Computed values

| Compound | Symmetry | Case | Method | Formation energy [eV/atom] | measured |
|---|---|---|---|---|---|
| Ga7Sn8MoF40 | P-1 | - | r2SCAN | -2.66 | - |
| Dy3Ni4Si4 | Immm | - | r2SCAN | -0.81 | - |
| Sr20LuAu7O32 | I-42m | - | r2SCANh | -2.27 | - |
| Cs4Ca3Cl10 | I4/mmm | - | r2SCAN+rVV10 | -2.65 | - |
| Na2GeS3 | P2_1/c | - | r2SCAN+rVV10 | -1.00 | - |
| La7Cu16CoO32 | P1 | - | HSE06 | -1.53 | - |
| Ta4CoGe | P4/mcc | - | r2SCAN | -0.30 | - |
| HfTi4Bi4 | I4/m | - | r2SCAN | -0.25 | - |
| TiV2O4 | Cmmm | - | r2SCAN+U | -2.63 | - |
| LaPt2Al2 | I4/mmm | - | r2SCAN | -1.21 | - |
| Ca7TiRu16O48 | P31m | - | r2SCAN | -1.65 | - |
| La17Sn6RuO36 | P1 | - | r2SCAN | -2.99 | - |
| BaTiTeO6 | P312 | - | r2SCAN | -2.45 | - |
| TbY2Pd | Pnma | - | r2SCAN | -0.49 | - |
| K2Sc3Te6 | C2/m | - | r2SCAN+rVV10 | -1.37 | - |
| HfCuGa | P6_3mc | - | r2SCAN | -0.47 | - |
| ZrCoGe3 | Pbcm | - | r2SCAN | -0.40 | - |
| SrCeN2 | R-3m | - | r2SCAN | -1.40 | - |
| normal spinel dimagnesium titanate | - | spin-unpolarized | r2SCAN | -3.16 | Mg2TiO4 (Fd-3m): formation enthalpy -2163.3 kJ/mol (298 K) |
| chalcopyrite silver indium ditelluride | - | - | r2SCAN+rVV10 | -0.33 | formation enthalpy -115.1 kJ/mol (powder, 298 K, solid-state EMF at 420-489 K) |
| Cs2NbF6 | P-3m1 | - | r2SCAN | -3.28 | - |
| Pt3Te2 | R32 | - | r2SCAN+rVV10 | -0.24 | - |
| In16SiAs15 | I-43m | - | r2SCAN+rVV10 | -0.31 | - |
| YScO2 | R-3m | - | PBEsol | -3.00 | - |